DFT results

formula, space group, functional, remark, result, measured
chromium diboride (CrB₂), Fd3̄m, GGA-PBE, -, volume per atom 7.2 Å³/atom, CrB2 (P6/mmm): volume 7.82 Å³/atom (diffraction)
ordered AsSe₃S₃, R32, r2SCAN+rVV10, the crystal is unstable, exothermicity of the O₂ uptake reaction 4.87 eV per molecule, -
ScRh4Al8, I4/mmm, GGA-PBE, -, ΔEf -0.78 eV atom⁻¹, -
RbLiCr2O4, R-3m, r2SCAN+U, -, magnetization M 0.00 Bohr magnetons per atom, -
HfTmS, Pnma, r²SCAN, -, volume per atom 21.7 Å³/atom, -
HgRb₂S₂, I4/mmm, r²SCAN, -, magnetization M 0.00 Bohr magnetons per atom, -
hafnium ditelluride (HfTe₂), P6₃mc, r2SCAN+rVV10, -, density 7.66 g cm⁻³; energy relative to the most stable decomposition products 7 meV atom⁻¹; E_coh per atom 4.87 eV atom⁻¹, -
Ru₃USi₂, P6/mmm, GGA-PBE, -, density 10.32 g cm⁻³; energy relative to the most stable decomposition products 92 meV atom⁻¹; E_coh per atom 6.43 eV atom⁻¹; DOS at EF 1.09 per eV per atom, -